r²SCAN+rVV10 predicts that Ag1 Cs1 Pu1 Te3 (space group Cmcm, orthorhombic) has a magnitude of the Pu spin magnetic moment with spin-orbit coupling of 4.35 μB.
r²SCAN+U predicts that Fe5 O16 P4 (space group P-1, triclinic) has an elastic stiffness constant C24 of 18.3 GPa, an elastic stiffness constant C25 of 7.6 GPa, an elastic stiffness constant C26 of 0.0 GPa, an elastic stiffness constant C34 of 25.5 GPa, an elastic stiffness constant C35 of -2.0 GPa and an elastic stiffness constant C36 of 6.4 GPa.
DFT (r2SCAN) gives As2 Cd1 O8 Th1 (space group I-4m2, tetragonal) an occupation n_4d per Cd atom of 10, an occupied Cd 4d band center relative to the valence band maximum of -5.65 eV, an occupation n_6d per Th atom of 1.3, an occupied Th 6d band center relative to the valence band maximum of -2.99 eV, an occupation n_5f per Th atom of 0.6 and an occupied Th 5f band center relative to the valence band maximum of -1.85 eV.
DFT (r2SCAN) gives Na2LiGaAs2 (space group Cmce) a Vzz at the Li nucleus of 0.015 ×10²¹ V/m², a quadrupole asymmetry parameter for lithium of 0.09, a Li quadrupolar coupling magnitude of 0.014 MHz, a highest ν_NQR(Li) of 0.007 MHz, a Vzz at the Ga nucleus of 0.60 ×10²¹ V/m² and a quadrupole asymmetry parameter for gallium of 0.49.
DFT (r2SCAN) gives MgPd4Pt3 (space group C2/m) a Pd-4d N(EF) per eV per Pd atom of 1.27 and a Pt-5d N(EF) per eV per Pt atom of 1.69.
r²SCAN+rVV10 shifted to the HSE06 gap gives MoO2Cl2·H2O (space group Pmn21, orthorhombic) a RI (long-wavelength limit) of 2.03, a high-frequency relative permittivity of 4.11, an index of refraction n for 589 nm light of 2.12, a long-wavelength refractive-index anisotropy of 0.212, a birefringence (λ = 589 nm) of 0.290 and an Abbe no. of 13.
DFT (r2SCAN) gives Al2 Ga1 Mg5 (space group Cmcm, orthorhombic) a formation energy from the elements of 0.02 eV atom⁻¹.
DFT (r2SCAN) gives Be8 Re3 W1 (space group P3m1, trigonal) an unscreened Drude plasma energy of 5.09 eV, a smallest principal Drude plasma energy ħω_p of 4.63 eV, a lowest volume plasmon energy Ep of 8.96 eV, an absorptance averaged over the solar spectrum in the opaque limit of 39 %, a visible light transmittance of a 10 nm film of 19 % and a hyperbolic bandwidth of 0.00 eV.
r²SCAN+U+rVV10 gives MoI3 (molybdenum(III) iodide) (space group P63/mcm, hexagonal) an I quadrupolar coupling magnitude of 721 MHz and a highest ν_NQR(I) of 213 MHz.
r²SCAN+rVV10 shifted to the HSE06 gap predicts that C10H18CdN4O8 (space group C2/m, monoclinic) has a photon energy at which the direct absorption coefficient reaches 1 μm⁻¹ of 5.55 eV, a calculated onset energy in excess of the band gap Eg of 0.10 eV, a photon energy at which the direct absorption coefficient reaches 10 μm⁻¹ of 5.59 eV, an absorption coefficient at 589 nm from direct transitions of 0.00 per μm and an ideal solar cell efficiency for a 0.5 μm thick absorber with direct absorption only of 0.0 %.
r²SCAN shifted to the HSE06 gap predicts that TlY2PuO8 (space group Cmmm) has a RI (long-wavelength limit) of 2.21, a high-frequency relative permittivity of 4.88, an index of refraction n for 589 nm light of 2.33, a long-wavelength refractive-index anisotropy of 0.157, a birefringence (λ = 589 nm) of 0.188 and an Abbe no. of 11.
r²SCAN+rVV10 gives C22H38Cl2O8P2Pt (space group P-1, triclinic) an occupation n_5d per Pt atom of 8.8, an occupied Pt 5d band center relative to the valence band maximum of -1.97 eV, an occupation n_1s per H atom of 0.7, an occupied H 1s band center relative to the valence band maximum of -4.93 eV, an occupation n_2p per C atom of 2.8 and an occupied C 2p band center relative to the valence band maximum of -5.03 eV.
DFT (r2SCAN) gives Hf4 Ir1 Ni3 (space group Pm, monoclinic) an ε1 at 633 nm of 2.1 and an imaginary dielectric function ε2(633 nm) of 22.
DFT (r2SCAN) gives Bi1 Ca2 Pd4 Sn3 (space group P-4m2, tetragonal) an average volume of calcium atoms by Bader partitioning of 15.6 Å³, an average volume of palladium atoms by Bader partitioning of 24.5 Å³, an average volume of tin atoms by Bader partitioning of 24.6 Å³ and an average volume of bismuth atoms by Bader partitioning of 27.8 Å³.
DFT (r2SCAN) gives MnSi (manganese silicide) (space group P21/c, monoclinic) (remark: metallic, and in good metals electrons carry most of the heat) a Pugh ratio (K/G) of 2.09, a longitudinal sound velocity vL of 7.15 km/s, a transverse sound velocity of 3.86 km/s, an average sound speed v_avg of 4.31 km/s, a θ_Debye of 565 K and a κL,min of 1.6 W m-1 K-1. Measurements on MnSi (P213) find a Debye temperature of 660 K (single crystal, from elastic constants, from measured low-temperature elastic constants).
r²SCAN+rVV10 predicts that C4H12N6O4S2 (space group C2/c, monoclinic) has a VB1–VB2 splitting of 0.10 eV.